First-principles data

At the LDA level, a neutral La vacancy in La2ZnPtO6 [R-3] (30-atom cell) (remark: doubtful: the moment doesn't fit the electron count, so bands are partly filled on this k-mesh) shows a calculated largest gap near E_F of 1.499 eV and a calculated occupied-unoccupied gap of 0.000 eV.

According to LDA, tetragonal YAlO2S [#99] has a calculated largest gap near E_F of 3.218 eV and a calculated occupied-unoccupied gap of 3.218 eV.

According to rVV10, substitutional chlorine on the oxygen site in tetragonal MoOBr4 [#79] (substituted fraction x = 1/5) has a calculated largest gap near E_F of 0.441 eV and a calculated occupied-unoccupied gap of 0.000 eV.

Experiment gives undoped B (phase not stated) a band gap of 1.45 eV. At the HSE06 level, phosphorus on a lattice site (7-fold site) in alpha-rhombohedral elemental boron (substituted fraction x = 1/48) shows a calculated largest gap near E_F of 1.539 eV and a calculated occupied-unoccupied gap of 1.539 eV.

At the TM level, hexagonal Rb2NaP [#194] shows a calculated largest gap near E_F of 0.267 eV and a calculated occupied-unoccupied gap of 0.267 eV.

According to r²SCAN, orthorhombic K2LiSb [#63] has a calculated largest gap near E_F of 1.284 eV and a calculated occupied-unoccupied gap of 1.284 eV.

At the PBEsol level, RbLiZnO2 [C2/m] shows a calculated largest gap near E_F of 2.233 eV and a calculated occupied-unoccupied gap of 2.233 eV.

According to PBEsol+D3, a neutral native chlorine interstitial in cubic Li6PO5Cl [#216] (52-atom supercell) has a calculated largest gap near E_F of 5.236 eV and a calculated occupied-unoccupied gap of 0.000 eV.

At the r²SCAN level, a neutral palladium vacancy defect in a sheet of Pt3PdSe8 (48-atom supercell) shows a calculated largest gap near E_F of 0.347 eV and a calculated occupied-unoccupied gap of 0.347 eV.

Measurements on CuGeO3 (Pmma) find an optical gap of 3.5 eV (roughly, at an unstated temperature, from the absorption edge). At the HSE12s level, orthorhombic copper metagermanate (remark: not the ground state) shows a calculated largest gap near E_F of 3.901 eV, a calculated occupied-unoccupied gap of 3.901 eV and a largest atomic spin magnetic moment of 0.830 μ_B.

At the HSE06 level, an atomically thin sheet of zinc molybdenum oxide shows a calculated largest gap near E_F of 4.504 eV and a calculated occupied-unoccupied gap of 4.504 eV.

At the PBEsol level, substitutional silicon on the gallium site (site 1 of 3) in triclinic Ga5Al2Sb7 [#1] (substituted fraction x = 1/10) shows a calculated largest gap near E_F of 0.227 eV and a calculated occupied-unoccupied gap of 0.000 eV.